DFT results

Crystal & Space group & Case & Method & Remark & Result & lab value \\
\hline
CaYSbSe4 & P2/m & - & r2SCAN+rVV10 & - & incompressibility 46 GPa & - \\
Cd3ZnS4 & P-43m & - & DFT (r2SCAN) & - & incompressibility 64 GPa & - \\
wurtzite-derived Mg2PN3 & - & - & an optimally tuned hybrid (PBE-based) & - & calculated band gap indirectness (E_dir − Eg) from the optimally tuned hybrid 0.71 eV; tuned short-range Fock exchange fraction α 29.0 %; position variance ⟨r²⟩ − ⟨r⟩² of the tuning Wannier function 1.32 Å² & - \\
Ca12Fe4Al4Zr7GeSi4O48 & P1 & - & r2SCAN+U & - & rigidity modulus 72 GPa; modulus of elasticity 183 GPa & - \\
TaTiCaNaO6 & Pc & - & r2SCAN (on a learned potential's structures, which DFT didn't relax again where its forces were small, with any size correction from that potential's own relaxations) & - & activation barrier for interstitial hydrogen migration in three dimensions 0.552 eV & - \\
Dy2Te4SO14 & P-1 & - & HSE06+D3 & - & average volume per atom 13.9 Å^3/atom & volume 14.26 Å³/atom (100 K, diffraction) \\
InZn2Ca & Pmma & - & DFT (r2SCAN) & - & formation enthalpy -0.37 eV/atom & - \\
pyroxene MnCaGe2O6 & - & (110) face & r2SCAN+U & - & specific surface energy 0.76 J/m² & - \\
TaSe3 & P2_1/m & (100) face & rev-vdW-DF2 & - & specific surface energy 0.34 J/m² & - \\
TaV5C6 & C2/m & - & DFT (r2SCAN) & - & total magnetic moment per atom 0.00 μ_B/atom & - \\
Ca2AgAl & Cmcm & (100) surface & DFT (r2SCAN) & - & ΔE_F* (r2SCAN) -3.072 eV & - \\
ZrMoN & P4/nmm & (001) surface, slab: large & DFT (r2SCAN) & - & ΔE_O* (r2SCAN) 0.38 eV; OH adsorption energy using the regularized-restored SCAN (r²SCAN) functional -0.82 eV; E_ads(O) − E_ads(OH) (r²SCAN) 1.20 eV & - \\
Ge4Se3S & Pmn21 & - & hybrid DFT (HSE06) & - & formation enthalpy -0.16 eV/atom & - \\
Ti2AlO5 & Cmcm & - & hybrid DFT (HSE06) & - & formation enthalpy -3.14 eV/atom & - \\
ScAuO2 & P6_3/mmc & - & DFT (r2SCAN) & - & rigidity modulus 44 GPa; modulus of elasticity 121 GPa & - \\
Co4Ir3 & Immm & - & DFT (r2SCAN) & - & crystallographic density Dx 15.38 g/cm^3; ΔE vs. competing phases 78 meV per atom; crystal binding energy relative to isolated atoms 5.68 eV/atom; DOS at EF 1.12 per eV per atom & - \\
rock-salt HfN & Fm-3m & compare: structure & DFT-PBEsol & - & volume calculated with the PBEsol functional 11.40 Å^3/atom; formation energy calculated with the PBEsol functional -1.875 eV/atom & volume 11.53 Å³/atom (diffraction), formation enthalpy -88.24 kcal/mol (cubic) \\
Pd2Dy2Si3 & Cmcm & - & DFT (r2SCAN) & - & crystallographic density Dx 8.24 g/cm^3; ΔE vs. competing phases 27 meV per atom; DOS at EF 0.41 per eV per atom & - \\
AlGa3Zr3 & C2/m & (20-1) face & DFT (r2SCAN) & - & vacuum work function 3.37 eV & - \\
W31Zr & Fm-3m & - & DFT (r2SCAN) & - & rigidity modulus 155 GPa; modulus of elasticity 398 GPa & - \\
BiPr2Te & I4_1/amd & - & r2SCAN+rVV10 & 97% if the elements aren't told apart & area fraction of the dominant facet family in the Wulff shape 64 % & - \\
ZnAgBa & P6_3/mmc & (10-12) face, slab: large & BEEF-vdW, on RPBE's structures & relaxed again to a volume 8% larger than its try's & E_ads(H) from BEEF-vdW -0.32 eV; adsorption energy ΔE_ads of CO calculated with the BEEF-vdW functional -0.51 eV; ΔΔE_ads(H − CO) from DFT with BEEF-vdW 0.19 eV & - \\
Al3ZnSc4 & R-3m & - & DFT (r2SCAN) & - & formation enthalpy -0.46 eV/atom & - \\
Ti15MnS32 & Cm & - & DFT (r2SCAN) & the magnetic order is undecided & total magnetic moment per atom 0.06 μ_B/atom & - \\